[DD-r²SCANH] SrC2 in C2/m: calculated band-gap energy = 4.99 eV
[r2SCAN] Pd2YSi2 in I4/mmm, on the lattice of ZrPd2Si2: calculated band-gap energy = 0.00 eV; vs experiment: unstrained Pd2YSi2 (I4/mmm): band gap = 0 eV (a metal, no gap)
[PBEsol+D3] RbAuS in Cmcm, on the lattice of CsAuS: calculated band-gap energy = 1.80 eV
[HSE06] Au5LaF8 in I-4m2: calculated band-gap energy = 1.66 eV
[HSE06] ZrPtPdIn in Imm2: calculated band-gap energy = 0.00 eV
[HSEsol] Ga2In2NSb3 in P3m1: calculated band-gap energy = 0.00 eV
[HSE06] V3C2N in Immm, +1% biaxial strain in the (001) plane: calculated band-gap energy = 0.00 eV
[LDA] GaBP2 in P3m1, +2% uniaxial strain along [1-100]: calculated band-gap energy = 0.23 eV
[r²SCAN+D3(BJ)] Sn2Pb3MgSe6 in C2/m, at 4 GPa: calculated band-gap energy = 0.16 eV
[DD-r²SCANH] K2TeCl4I2 in I4/m: calculated band-gap energy = 3.44 eV
[r²SCAN+rVV10] BiSbSSe2 in P3m1, on the lattice of InSbSSe2: calculated band-gap energy = 0.16 eV
[vdW-DF-cx] LiNO3 in R32: calculated band-gap energy = 2.60 eV
[HSE06] SnGa2MgN4 in I-42m: calculated band-gap energy = 2.41 eV
[r²SCAN+rVV10] PdSe2F in C2221, +3% uniaxial strain along [100], other dimensions held: calculated band-gap energy = 0.00 eV
[LAK] Al2In2N3As in Pm: calculated band-gap energy = 0.00 eV
[r2SCAN] RaF2 in Fm-3m: calculated band-gap energy = 6.61 eV
[HSE06] PbSO in P21212: calculated band-gap energy = 0.00 eV
[HSE06] wurtzite indium phosphide in P6_3mc, -4.5% biaxial strain in the (10-10) plane, other dimensions held: calculated band-gap energy = 1.77 eV; vs experiment: InP (P63mc): band gap = 1.42 eV (nanostructure, 300 K, photoluminescence)
[PBEsol] ScLaO2Te in I4mm: calculated band-gap energy = 0.92 eV
[HSE06] MoW3Se8 in P-6m2, -1.2% biaxial strain in the (0001) plane: calculated band-gap energy = 1.47 eV
[HSE06] PtRh2Ru3 in P3m1: calculated band-gap energy = 0.00 eV
[HSE06] HgAg2Cl2Br2 in C2: calculated band-gap energy = 2.65 eV
[r2SCAN] MgAg2SiTe4 in I-42m: calculated band-gap energy = 0.98 eV
[r2SCAN] Nb3V2N5 in P-6m2, on the lattice of Ta2Nb3N5: calculated band-gap energy = 0.00 eV